First-principles data

compound & space group & case & theory & remark & calculated electronic band gap [eV] & expt. \\
\hline
cubic barium titanium oxide & Pm-3m, no. 221 & -3% biaxial strain in the (001) plane & GW (G0W0@PBE) & - & 3.10 & unstrained BaTiO3 (Pm-3m): band gap = 3.41 eV (thermal gap from high-temperature equilibrium conductivity (above 600 C), conductivity minimum vs PO2) \\
VTa & P-3m1 & - & DFT-PBEsol & - & 0.00 & - \\
cubic InPb2BiO6 & Fm-3m, no. 225 & - & DFT (LDA) & - & 0.00 & - \\
monoclinic NbW3S7Se & Pm, no. 6 & +2% uniaxial strain along [100] & rVV10 & - & 0.00 & - \\
rhombohedral Li16Sb2N8O & R-3, no. 148 & at 6 GPa & PBE0@PBE & - & 4.58 & - \\
tetragonal MoWO6 & P4mm, no. 99 & +0.75% biaxial strain in the (001) plane & HSE06@PBE & - & 1.79 & - \\
CdTeMoO6 & P-421m & -1.2% biaxial strain in the (001) plane & HSE06@PBE & doubtful: the k-points may have missed a band edge, or a crossing of bands & 4.57 & unstrained CdTeMoO6 (tetragonal, P-421m): band gap = 3.59 eV \\
orthorhombic Mo2S3Se & Pmm2, no. 25 & +2.4% biaxial strain in the (010) plane & HSE06@PBE & - & 0.89 & Mo2S3Se (alloy, P63/mmc): optical gap = 1.79 eV (1 layer, photoluminescence) \\
trigonal CsK2ScV2O8 & P-3m1, no. 164 & - & hybrid DFT (HSE06) & - & 4.59 & - \\
trigonal NbZr2Al3N6 & P3m1, no. 156 & - & DFT (r2SCAN) & - & 0.00 & - \\
trigonal Y2InGa3N6 & P31m, no. 157 & -3% biaxial strain in the (0001) plane, other dimensions held & HSE06@PBE & - & 2.26 & - \\
cubic Na3MgYSe4 & P-43m, no. 215 & - & DFT (LDA) & - & 1.84 & - \\
WSSe & R3m & - & DFT (LDA) & - & 0.81 & WSSe (R3m): optical gap = 1.84 eV (film, 1 layer, photoluminescence band centre) \\
rhombohedral La5ScO9 & R3, no. 146 & - & WC & - & 3.76 & - \\
tetragonal Ga2AlN3 & I-4m2, no. 119 & - & HSE06@PBE & - & 3.76 & Ga2AlN3 (alloy, P63mc): band gap = 4.09 eV (film, photoluminescence peak) \\
hexagonal lanthanum(III) oxide & P-3m1, no. 164 & - & AM05 & - & 3.88 & band gap = 5.5 eV (optical edge) \\
MgS & P63mc & +2.4% biaxial strain in the (0001) plane & DFT (r2SCAN) & - & 3.96 & - \\
cubic caesium bromide (CsBr) & Pm-3m, no. 221 & on the lattice of CsCl & GW (G0W0@PBE) & - & 6.69 & unstrained CsBr (Pm-3m): band gap = 7.3 eV \\
monoclinic MgZnO2 & C2/m, no. 12 & - & HSE06@PBE & - & 3.88 & MgZnO2 (alloy, P63mc): band gap = 4.5 eV (film) \\
monoclinic In2GaAlN4 & Cm, no. 8 & - & hybrid DFT (HSE06) & - & 1.65 & - \\
rhombohedral KBe2BO3F2 & R32, no. 155 & - & DFT (LDA) & - & 6.45 & optical gap = 8.43 eV (UV absorption edge) \\
monoclinic Ge3Si5C4 & Pm, no. 6 & +2.4% biaxial strain in the (100) plane & DFT-PBEsol & - & 0.00 & - \\
trigonal CdAl2SnO6 & P-3m1, no. 164 & -1.5% biaxial strain in the (0001) plane & PBE0 & - & 1.34 & - \\
orthorhombic Ba2SrTi3O9 & Cmm2, no. 35 & - & DFT-PBEsol & - & 1.83 & - \\